Simulation summary

Compound  Space group  Case  Method  Remark  Result  expt.
LiO  P42/mnm  -0.8% uniaxial strain along [100]  DFT-PBEsol  without LO-TO splitting  ω_max(Γ) 880 cm-1  unstrained LiO (P63/mmc): highest zone-centre phonon = 790 cm⁻¹ (powder, Raman)
costibite CoSbS  Pmn21  -  DFT-PBEsol  -  volume 16 Å^3/atom  volume = 17.15 Å³/atom (diffraction)
NaTlS  P3m1  -  DFT-r2SCAN  -  harmonic mean of the directional hole effective masses 0.814 mₑ  -
TiNi5  No. 65  uniaxially strained by -3% along [001]  SOGGA  -  volume 11 Å^3/atom  -
Ga4NP2As  No. 8  (001) in-plane biaxial strain of +2.4%  GFN1-xTB (tight binding)  without LO-TO splitting  ω_max(Γ) 364 cm-1  -
BaWSe4  I41/amd  -2% biaxial strain in the (001) plane  DFT-r2SCAN  doubtful  static dielectric constant κ 9  -
RuNiP  No. 216  -  DFT (LDA)  -  mean density of states in a window of roughly ±0.4 eV centred on EF 0.513 states/eV per atom  -
Sn3Te5Se  No. 146  -  rVV10  -  mean density of states in a window of roughly ±0.2 eV centred on EF 0.579 states/eV per atom; modulus of rigidity (Hill average) 8.69 GPa; E_VRH 24.43 GPa; elastic stiffness coefficient c11 59.38 GPa; elastic stiffness coefficient c12 30.91 GPa; elastic stiffness coefficient c13 37.55 GPa  -